Simulation summary

Compound & Space group & Case & observed & Functional & Remark & Result \\
\hline
RbNaIn2O4 & R-3m & - & - & r²SCAN & - & density 6.00 g/cm³; energy above competing phases 6 meV/atom; cohesive energy 4.05 eV/atom \\
Ca5LaCu16Al7 & Cm & - & - & r²SCAN & - & shear modulus 31 GPa; Young's modulus 81 GPa \\
RuHf$_{31}$O$_{64}$ & No. 111 & - & - & r²SCAN & - & magnetic moment 0.00 μB/atom \\
Fe$_{14}$Ca$_{4}$O$_{25}$ & No. 5 & (111) surface plane & - & r²SCAN+U & may be polar & surface energy 1.10 J/m2 \\
MoMgTeO$_{6}$ & No. 18 & - & - & G0W0@r²SCAN (with r²SCAN's spin-orbit coupling added) & - & calculated least direct gap by G0W0 with spin-orbit coupling 5.04 eV; calculated excess of the least direct gap over the band gap by G0W0 with spin-orbit coupling 0.06 eV \\
WPb$_{12}$NaS$_{14}$ & No. 148 & - & - & r²SCAN+rVV10 & - & density 7.35 g/cm³; energy above competing phases 70 meV/atom; cohesive energy 3.84 eV/atom \\
Th$_{2}$Al$_{16}$Cu$_{12}$TlNaO$_{48}$ & No. 202 & - & - & r²SCAN & - & density 6.05 g/cm³; energy above competing phases 21 meV/atom; cohesive energy 5.44 eV/atom \\
FeY$_{2}$SbO$_{7}$ & No. 74 & - & - & r²SCAN+U & - & shear modulus 103 GPa; Young's modulus 260 GPa \\
Ni$_{16}$Ge$_{15}$Te & No. 6 & - & - & r²SCAN & - & formation energy -0.23 eV/atom \\
NiPd2Te2 & C2 & (110) surface, no spin & - & r²SCAN & - & surface energy 0.55 J/m2 \\
GaIn$_{15}$N$_{16}$ & No. 217 & - & - & HSE & - & calculated band gap with spin-orbit coupling 0.60 eV \\
GaMn$_{3}$C$_{2}$ & No. 194 & - & - & r²SCAN & - & magnetic moment 0.00 μB/atom \\
K2PdSe2 & Immm & - & - & r²SCAN+rVV10 & - & volume 26.4 Å³/atom \\
tetragonal boropollucite CsSi$_{2}$BO$_{6}$ & - & - & volume = 13.66 Å³/atom (diffraction) & r²SCAN & - & volume 13.8 Å³/atom \\
SnHgCs$_{2}$S$_{4}$ & No. 13 & - & - & HSE & - & calculated least direct gap 3.10 eV \\
MoBe31C16 & I-43m & - & - & r²SCAN & - & formation energy -0.14 eV/atom \\
AlRb$_{3}$O$_{3}$ & No. 12 & (110) surface plane & - & r²SCAN & - & surface energy 0.41 J/m2 \\
BiCuBr4 & P4122 & - & - & r²SCAN & - & density 5.24 g/cm³; energy above competing phases 30 meV/atom; cohesive energy 2.56 eV/atom \\
Ir$_{2}$Sc$_{2}$Ca$_{3}$Sr$_{3}$O$_{12}$ & No. 155 & (21$\bar{3}$1) surface plane & - & r²SCAN & may be polar & surface energy 1.34 J/m2 \\
bytízite (Cu$_{3}$SbSe$_{3}$) & - & - & volume = 20.70 Å³/atom (diffraction) & HSE06+D3 & - & volume 19.6 Å³/atom \\
V$_{2}$SiC & No. 194 & - & - & r²SCAN & - & density 5.27 g/cm³; energy above competing phases 41 meV/atom; cohesive energy 5.99 eV/atom; states at Fermi level 0.48 per eV per atom \\
IrMn$_{2}$B$_{2}$ & No. 65 & - & - & r²SCAN & - & formation energy -0.41 eV/atom \\
Al$_{2}$Lu$_{2}$C$_{3}$ & No. 166 & - & - & r²SCAN & - & shear modulus 125 GPa; Young's modulus 294 GPa \\
orthorhombic LaYO3 & Pnma & (121) surface & - & r²SCAN+rVV10 & - & surface energy 1.32 J/m2 \\